Computed values

GGA-PBE predicts that K1 La1 O6 Sn2 [Amm2] (under biaxial strain of +2% in the (010) plane, other dimensions fixed) has a directional harmonic mean hole mass ⟨1/mh*⟩⁻¹ of 1.732 m0 and an average of the two in-plane principal stresses (tension taken as positive) of 5.401 GPa.

r2SCAN meta-GGA gives ordered AlAs0.125P0.125Sb0.75 [Amm2] (applied [001]–[100] shear of +3.6%) an E(ε) − E(0) of 4.986 meV atom⁻¹ and a shear stress τ of 1.621 GPa.

As measured, unstrained LaScO3 (Pnma) has a volume of 13.31 Å³/atom (diffraction). MACE-MPA-0 (machine-learned potential) predicts that orthorhombic lanthanum scandate [Pnma] (+3% axial strain in the [100] direction) has a volume per atom of 14 Å³/atom.

In experiments on Ga2PAs (alloy, F-43m), the band gap is 2.0 eV (300 K). GW (G₀W₀@PBE) gives Ga2PAs [P3m1] a calculated Eg of 1.5 eV.